Calculated properties

[r²SCAN+rVV10] KAsTe₂ [C2, No. 5]: calculated density = 4.34 g/cm^3, energy relative to competing phases = 76 meV atom⁻¹, E_coh per atom = 2.71 eV atom⁻¹
[r²SCAN] strontium squarate [I4/mcm, No. 140]: bulk modulus = 64 GPa
[r²SCAN] SnPt₇ [Fm3̄m, No. 225]: formation energy = -0.19 eV atom⁻¹
[r²SCAN] ZrCu₂Se₂S [C2/m, No. 12]: bulk modulus = 55 GPa
[r²SCAN+rVV10] Zn5Te4S [P3m1], (11-20) surface: surface energy per unit area = 0.34 J/m2
[derived from AMSET without the carriers' screening of phonons (r²SCAN's bands fitted to HSE06's, with spin-orbit coupling), and from the phonons' Boltzmann equation (r²SCAN)] Cu2ZnGeTeS3 [P1], temperature: 300: figure of merit zT at 600 K and optimal electron doping, with κl scaled from its 300 K value = 0.232
[r²SCAN] rock-salt vanadium monocarbide [Fm3̄m, No. 225]: volume = 8.9 A^3/atom; vs lab value: volume = 9.14 Å³/atom (diffraction)
[r²SCAN] ScBiO₄ [P2/c, No. 13]: high-frequency dielectric constant ε∞ (r2SCAN) = 5.42